At the DFT (PBEsol) level, monoclinic YScAlN$_{3}$ in P2/m shows a V/N of 11 Å³/atom.
At the rigid-ion Morse (force field) level, Sc2SnO5 in Cmcm shows a V/N of 13 Å³/atom.
According to DFT (PBEsol), tetragonal SrCu$_{2}$Ge$_{2}$ in I4/mmm has a V/N of 18 Å³/atom.
At the DFT-LDA level, Co2GeSi in P21 shows a V/N of 11 Å³/atom.
As measured, MgTiO3 (R-3) has a volume of 10.25 Å³/atom (diffraction). According to MACE-MPA-0 (machine-learned potential), lithium niobate-type MgTiO$_{3}$ has a V/N of 11 Å³/atom.
According to SevenNet-0 (machine-learned potential), NaTaN2 in R-3m has a V/N of 12 Å³/atom.
According to DFT (PBEsol), LuInO3 in R-3 has a V/N of 13 Å³/atom.
At the MACE-MPA-0 (machine-learned potential) level, rhombohedral ordered GaAs$_{0.8}$Sb$_{0.2}$ in R3m shows a V/N of 25 Å³/atom.
According to PBE+D3(BJ), trigonal Ti$_{4}$S$_{4}$Te$_{3}$Se in P3m1 has a V/N of 21 Å³/atom.
At the DFT (PBEsol) level, TiCrH in Amm2 shows a V/N of 10 Å³/atom.
In experiments on InGaO3 (P63/mmc), the volume is 11.42 Å³/atom (diffraction). According to PET-OMat-S (machine-learned potential), hexagonal InGaO3 in P63/mmc has a V/N of 12 Å³/atom.
When MnAlGe (P4/nmm) is measured, the volume is 15.15 Å³/atom (diffraction). According to SevenNet-0 (machine-learned potential), Cu2Sb-type MnAlGe has a V/N of 15 Å³/atom.